Computed values

| compound | space group | case | theory | remark | result | experiment |
|---|---|---|---|---|---|---|
| trigonal In₄Se₃S | P3m1, No. 156 | - | r²SCAN+D4 | - | average electron effective mass 0.14 m₀ | - |
| cubic ThRu₂ | Fd-3m, No. 227 | -1% biaxial strain in the (001) plane | CHGNet 0.3.0 (machine-learned potential) | without LO-TO splitting | highest Γ-point phonon frequency 40 cm-1 | - |
| tetragonal TiSi₅N₈ | I-4, No. 82 | at 6 GPa | HSE06 | - | theoretical bandgap energy 4.3 eV | - |
| tetragonal CaPbRu₂O₆ | I-42m, No. 121 | on the lattice of SrPbRu2O6 | PBE | - | mean distance to the closest neighbouring atom 2.121 Å; average distance from the Ca site to its 12 nearest neighbors 2.818 Å | - |
| zircon (ZrSiO₄) | - | -1.5% biaxial strain in the (100) plane | HSE06@PBE | - | theoretical smallest direct gap 7.137 eV | - |
| β-cobalt monoaluminide | - | - | PBE | without LO-TO splitting | highest Γ-point phonon frequency 327 cm-1 | - |
| cubic perovskite lead hafnium oxide | - | - | PBE | - | atomic volume 14 Å3/atom | PbHfO3 (Pbam): volume 13.97 Å³/atom (diffraction) |
| monoclinic Sn₃S₂Se₄ | C2/m, No. 12 | +0.5% biaxial strain in the (100) plane | r²SCAN+rVV10 | - | theoretical bandgap energy 0.8 eV | - |
| trigonal Ti₂NbN₃ | P-3m1, No. 164 | - | PBEsol | - | D(E) averaged from about 0.2 eV below to about 0.2 eV above E_F 0.438 states/eV per atom | - |
| tetragonal KScHf₂O₆ | I-42m, No. 121 | - | LAK | - | formation energy per atom -3.5 eV/atom | - |
| cubic MgZnGa₄O₈ | F-43m, No. 216 | on the lattice of MgZnAl4O8 | PBE | - | mean distance to the closest neighbouring atom 1.926 Å; average distance from the Ga site to its 6 nearest neighbors 1.964 Å | - |
| gallium monoselenide | - | two-dimensional structure, +1% biaxial strain in its plane | LDA | - | lowest optical phonon frequency at Γ (imaginary shown as negative) 53.86 cm-1 | - |